Calculations on mullite-type Mn2BiO5 with HSE06+D3 yield an isotropic shear modulus of 79.0 GPa, a polycrystalline elastic modulus E of 203 GPa, a ν_iso of 0.283, an elastic constant C11 of 172 GPa, an elastic constant C12 of 113 GPa and an elastic constant C13 of 92.5 GPa.
Calculations on cubic sodium sulfide with r2SCAN+rVV10 yield an isotropic shear modulus of 20.0 GPa, a polycrystalline elastic modulus E of 49.5 GPa, a ν_iso of 0.240, an elastic constant C11 of 58.9 GPa, an elastic constant C12 of 18.3 GPa and an elastic constant C13 of 18.3 GPa. Experimentally, it has a C11 of 81.4 GPa (antifluorite) and a C12 of 33.4 GPa (antifluorite).
Calculations on cubic zinc telluride with DFT (LDA) yield an isotropic shear modulus of 26.2 GPa, a polycrystalline elastic modulus E of 68.0 GPa, a ν_iso of 0.295, an elastic constant C11 of 78.0 GPa, an elastic constant C12 of 44.0 GPa and an elastic constant C13 of 44.0 GPa. In experiments on it, the shear modulus is 23.5 GPa, the Young's modulus is 64 GPa (zincblende, isotropic polycrystal average), the Poisson's ratio is 0.3 (isotropic average of measured elastic constants), the C11 is 71.34 GPa (cubic, single crystal, 298 K) and the C12 is 40.8 GPa (zincblende, 298 K).
Calculations on L21 SnZrPd2 with PET-OMat (a learned potential that was trained on PBE), at its own relaxed structure and not DFT's yield an atomic volume of 18 Å3/atom.
With r2SCAN-L, we obtain for tetragonal Nb5Ge3 a net magnetization of 0.0 μB per atom.
Calculations on TbPO4 (I41/amd) with HSEsol (remark: without LO-TO splitting) yield an ω_max(Γ) of 1088 cm-1. When TbPO4 (I41/amd) is measured, the highest zone-centre phonon is 1049 cm⁻¹ (zircon, single crystal, 298 K, highest Raman-active mode, B1g internal; 11 of 12 expected Raman modes observed, polarized Raman).
Calculations on NaCl-type lanthanum monoselenide with DFT (LDA) yield an atomic volume of 27 Å3/atom. As measured, LaSe (Fm-3m) has a volume of 27.60 Å³/atom (diffraction).
With PBE0, we obtain for In3AgK2Se6 (C2/c, #15) an a-axis length of 11.853 Å, a lattice parameter b of 11.825 Å, a unit-cell parameter c of 21.468 Å and a β of 98.22 °.
Calculations on monoclinic sodium nickel oxide with r2SCAN+D3 yield a calculated band gap of 0.2 eV.
With r2SCAN+D4, we obtain for Y-211 (Y211) a Cu spin moment of 0.63 μ_B. Measurements on it find an ordered moment of 0.55 μB (orthorhombic Pnma, for Cu, neutron diffraction).
With BEEF-vdW, we obtain for Co3YB2 (P6/mmm, #191) a net magnetization of 0.0 μB per atom.
With PBE+D3, we obtain for SbO2 (antimony tetroxide) (Pna21, #33) an a-axis length of 5.498 Å, a lattice parameter b of 4.856 Å and a unit-cell parameter c of 11.856 Å. When it is measured, a = 5.456, b = 4.814, c = 11.787 Å (diffraction, on the paper's own axes).